Computed values

Within AM05, NaCl-type YbS is found to have a V/N of 20.5 Å3/atom. When it is measured, the volume is 22.87 Å³/atom (diffraction).
PdSe (P42/mbc) was studied in RPBE, where its V/N equals 21.1 Å3/atom. As measured, it has a volume of 19.50 Å³/atom (153 K, diffraction).
Li2Pt3B (P4332) was studied in vdW-DF3-opt2, where its V/N equals 13.1 Å3/atom. Experimentally, it has a volume of 12.84 Å³/atom (diffraction).
rutile-type FeF2 was studied in r2SCAN+D3 (remark: D3 may have made this false), where its V/N equals 11.9 Å3/atom. As measured, it has a volume of 12.17 Å³/atom (diffraction).
D024 HfPd3 (P63/mmc) was studied in DFT (LDA), where its V/N equals 15.1 Å3/atom. As measured, it has a volume of 15.57 Å³/atom (diffraction).
Within PBE0, shandite-type Co3Sn2S2 is found to have a V/N of 16.3 Å3/atom. Experiment gives it a volume of 15.54 Å³/atom (diffraction).
Within B3LYP, Sc3CrO6 (R-3) is found to have a V/N of 11.6 Å3/atom.
zircon DyVO4 was studied in DFT (PBEsol), where its V/N equals 13.1 Å3/atom. As measured, DyVO4 (I41/amd) has a volume of 13.42 Å³/atom (diffraction).
Within DFT (r2SCAN), D022 NbAl3 is found to have a V/N of 15.8 Å3/atom.
Within r2SCAN+D4, GdSi (Pnma) is found to have a V/N of 22.1 Å3/atom. As measured, it has a volume of 22.12 Å³/atom (diffraction).
Within rev-vdW-DF2, Cs2MgSn3Se8 (P212121) is found to have a V/N of 33.3 Å3/atom. Measurements on Cs2MgSn3Se8 (P212121) find a volume of 33.29 Å³/atom (293 K, diffraction).
C15 CaAl2 (Fd-3m) was studied in B3LYP, where its V/N equals 21.9 Å3/atom. When it is measured, the volume is 21.49 Å³/atom (diffraction).